LDA predicts that Cl5 Cs2 Tl1 in I4mm, #107 (remark: without LO-TO splitting) has a highest phonon wavenumber at q = 0 (without LO–TO splitting) of 280 cm⁻¹.

PET-OMat-S (machine-learned potential) predicts that Ag4 Cu5 Ti1 in P3m1, #156 (remark: without LO-TO splitting) has a highest phonon wavenumber at q = 0 (without LO–TO splitting) of 241 cm⁻¹.

SevenNet-l3i5 (machine-learned potential) gives magnesium metaborate in I4/m, #87 (remark: without LO-TO splitting) a highest phonon wavenumber at q = 0 (without LO–TO splitting) of 1060 cm⁻¹.

HSE06 gives Pd2 Pt1 Yb1 in P4/mmm, #123 (remark: without LO-TO splitting) a highest phonon wavenumber at q = 0 (without LO–TO splitting) of 165 cm⁻¹.

MACE-MPA-0 (machine-learned potential) gives Nb6MoRh in Pmmm (remark: without LO-TO splitting) a highest phonon wavenumber at q = 0 (without LO–TO splitting) of 233 cm⁻¹.

PBEsol predicts that Rb2MgF2I2 in I4/mmm (remark: without LO-TO splitting) has a highest phonon wavenumber at q = 0 (without LO–TO splitting) of 301 cm⁻¹.

PET-OMAD-S (machine-learned potential) gives Mg6CdAl in P4/mmm (remark: without LO-TO splitting) a highest phonon wavenumber at q = 0 (without LO–TO splitting) of 267 cm⁻¹.

PET-MAD-S 1.6 (machine-learned potential) predicts that PbSr2RhO5 in Immm (remark: without LO-TO splitting) has a highest phonon wavenumber at q = 0 (without LO–TO splitting) of 658 cm⁻¹.

PBEsol predicts that Ba2 Se2 Te1 in I4/mmm, #139 (remark: without LO-TO splitting) has a highest phonon wavenumber at q = 0 (without LO–TO splitting) of 169 cm⁻¹.

PET-OMat-S (machine-learned potential) predicts that Bi2 Ca3 Mg1 N2 Zn2 in Pm, #6 (remark: doubtful: it relaxed to a cell whose proportions differ from the given one's by over 8%; without LO-TO splitting) has a highest phonon wavenumber at q = 0 (without LO–TO splitting) of 556 cm⁻¹.

PBEsol gives Ca2 F1 O3 Sc1 in P4/nmm, #129 (remark: without LO-TO splitting) a highest phonon wavenumber at q = 0 (without LO–TO splitting) of 698 cm⁻¹.

PBEsol predicts that Ag2 Ca1 Sn2 Y1 in P-3m1, #164 (remark: without LO-TO splitting) has a highest phonon wavenumber at q = 0 (without LO–TO splitting) of 197 cm⁻¹.

PBEsol predicts that Ti2V2C3N in R-3m (remark: without LO-TO splitting) has a highest phonon wavenumber at q = 0 (without LO–TO splitting) of 725 cm⁻¹.

PBEsol predicts that Ag2 Pd3 Sn1 in Cmmm, #65 (remark: without LO-TO splitting) has a highest phonon wavenumber at q = 0 (without LO–TO splitting) of 196 cm⁻¹.

LDA gives Au3 Co1 In4 in P-3m1, #164 (remark: without LO-TO splitting) a highest phonon wavenumber at q = 0 (without LO–TO splitting) of 243 cm⁻¹.

PBEsol gives Bi2 O6 U1 in P-3m1, #164 (+3% biaxial strain in the (0001) plane, other dimensions held) (remark: without LO-TO splitting) a highest phonon wavenumber at q = 0 (without LO–TO splitting) of 622 cm⁻¹.

PET-OMat-S (machine-learned potential) predicts that Ca2 Sr1 Te3 in P-3m1, #164 (remark: without LO-TO splitting) has a highest phonon wavenumber at q = 0 (without LO–TO splitting) of 208 cm⁻¹.

PBEsol predicts that cesium auride in Pm-3m, #221 (remark: without LO-TO splitting) has a highest phonon wavenumber at q = 0 (without LO–TO splitting) of 60 cm⁻¹.

HISS predicts that Cu6 Ge1 Mg1 in P4/mmm, #123 (remark: doubtful: it relaxed to a cell whose proportions differ from the given one's by over 8%; without LO-TO splitting) has a highest phonon wavenumber at q = 0 (without LO–TO splitting) of 287 cm⁻¹.

r²SCAN predicts that Co2 Sn1 Ti1 in P4/mmm, #123 (-0.5% biaxial strain in the (001) plane) (remark: without LO-TO splitting) has a highest phonon wavenumber at q = 0 (without LO–TO splitting) of 310 cm⁻¹.

PBEsol gives Cu1 Te2 Y1 in C2/m, #12 (remark: without LO-TO splitting) a highest phonon wavenumber at q = 0 (without LO–TO splitting) of 186 cm⁻¹.

SevenNet-l3i5+D3(BJ) (machine-learned potential) predicts that chloranil (C6Cl4O2) (at 1.5 GPa) (remark: without LO-TO splitting) has a highest phonon wavenumber at q = 0 (without LO–TO splitting) of 1715 cm⁻¹. In experiments on C6Cl4O2 (P21/c) at ambient pressure, the highest zone-centre phonon is 1690 cm⁻¹ (powder, FTIR absorption).

PET-OMat-S (machine-learned potential) predicts that Ni5 Ti1 in C2/m, #12 (remark: without LO-TO splitting) has a highest phonon wavenumber at q = 0 (without LO–TO splitting) of 274 cm⁻¹.

PBEsol gives Ga1 K1 S4 Sn1 in I-4, #82 (remark: without LO-TO splitting) a highest phonon wavenumber at q = 0 (without LO–TO splitting) of 367 cm⁻¹.